Computed values

Task: estimate the r2SCAN+D4 result for a (210)-oriented surface of monoclinic GeSiSe3 (P2_1/c) (remark: perhaps lowered by a distortion).
Answer: γ_surf 0.2 J m-2

Q: What does DFT (r2SCAN) give for CdZn4Be3Se8 (P1)?
A: The average volume per atom is 21 Å^3/atom.

Q: What does hybrid DFT (HSE06) give for trigonal NiZn18S18 (P3m1)?
A: The average volume per atom is 20 Å^3/atom.

Task: estimate the DFT (r2SCAN) result for Ba2Ta7O9S (I4mm).
Answer: average volume per atom 15 Å^3/atom

Q: What does r2SCAN+U give for orthorhombic Co2KO4 (Pmmn)?
A: The largest atomic magnetic moment is 1.05 μB, the magnetization is 0.00 T and the energy gain of the FM state over the most stable alternative spin configuration is -21 meV per magnetic atom.

Q: What does the study of adsorption in HSE06+D4 (starting from r2SCAN+rVV10's structures) give for a (0001)-oriented surface of trigonal Sc2LiPSe2 (P-3m1) (slab: large)?
A: The adsorption energy E_ads of CO calculated using HSE06 with the D4 dispersion correction is -0.37 eV.

Task: estimate the HSE06+D3 result for orthorhombic perovskite TiCdO3 (Pnma).
Answer: average volume per atom 11 Å^3/atom
In experiments on TiCdO3 (Pna21), the volume is 11.03 Å³/atom (diffraction).

Task: estimate the DFT (r2SCAN) result for orthorhombic Ru5Si3 (Pbam).
Answer: K0 268 GPa

Q: What does r2SCAN+rVV10 give for Hf6Be2PbSi4Te2 (Cmmm)?
A: The K0 is 96 GPa.

Task: estimate the PBE0 result for monoclinic Ta2Sr2K2Cs3O8F3 (C2/m).
Answer: magnetic moment 0.0 Bohr magnetons per atom

Task: estimate the DFT (r2SCAN) result for interstitial H in Ni4Ga3Ge4 (R-3).
Answer: Δμ_tot of the cell upon incorporation of a single H atom 0.00 μB

Q: What does r2SCAN+rVV10 give for a (201)-oriented surface of monoclinic Sb5Se5S2 (C2/m)?
A: The work function Φ is 4.3 eV.

Task: estimate the DFT (r2SCAN) result for triclinic TiAl2Li2Si3O12 (P1).
Answer: average volume per atom 10 Å^3/atom

Task: estimate the DFT (r2SCAN) result for H in an interstitial position (H_i) in monoclinic Nb6C5.
Answer: binding energy (BE) of one additional H atom 0.05 eV, lattice volume expansion due to a single hydrogen interstitial 0.1 Å^3 and Δμ_tot of the cell upon incorporation of a single H atom 0.00 μB

Q: What does hybrid DFT (HSE06) give for ZnBeSi2N4 (Pmc21)?
A: The assured DOS mass md* for electrons from HSE06 is 0.47 m0 and the HSE06 minimum same-k energy spacing from the lowest conduction band to the next near the conduction band minimum (up to 5 eV) is 1.34 eV.

Q: What does DFT (r2SCAN) give for a (111)-oriented surface of cubic AlPtSi (F-43m)?
A: The r²SCAN ΔE_ads(H) is -0.51 eV, the DFT-r2SCAN CO adsorption energy is -0.92 eV and the difference in adsorption energy (H minus CO) at the r2SCAN level is 0.41 eV.

Q: What does DFT (r2SCAN) give for hexagonal Hf3KN4 (P6_3mc) (spin polarization neglected)?
A: The mass density is 9.78 g/cm^3, the atomisation energy per atom is 6.48 eV atom⁻¹ and the DOS(EF) is 0.161 per eV per atom.

Task: estimate the DFT (r2SCAN) result for a neutral Zn vacancy defect (Vac_Zn) in monoclinic Be3Zn24S26 (Cm).
Answer: net moment change per monovacancy (ΔM_vac) 0.00 μB

Task: estimate the DFT (LDA) result for a (10-10)-oriented surface of hexagonal Pd3Ta (P6_3/mmc).
Answer: γ_surf 2.2 J m-2

Q: What does DFT (r2SCAN) give for tetragonal ScGeSb (P4/nmm)?
A: The average volume per atom is 21 Å^3/atom.

Q: What does r2SCAN+rVV10 give for CdIr2Se4 (Fd-3m)?
A: The shear modulus is 36 GPa and the Young's modulus E is 97 GPa.

Task: estimate the RPBE result for WAlSi (Fdd2).
Answer: DFT (RPBE) adsorption energy for H* -0.41 eV, DFT (RPBE) adsorption energy for N* -1.07 eV and RPBE adsorption energy of H relative to that of N 0.66 eV

Task: estimate the r2SCAN+rVV10 result for trigonal Ti15S28 (P-3).
Answer: sliding energy barrier 3.16 meV Å⁻² and interlayer sliding barrier (at the harder gap if there are two) 3.16 meV Å⁻²

Task: estimate the DFT (r2SCAN) result for a (001)-oriented surface of monoclinic SrBaSiO4 (P2_1/c).
Answer: γ_surf 0.8 J m-2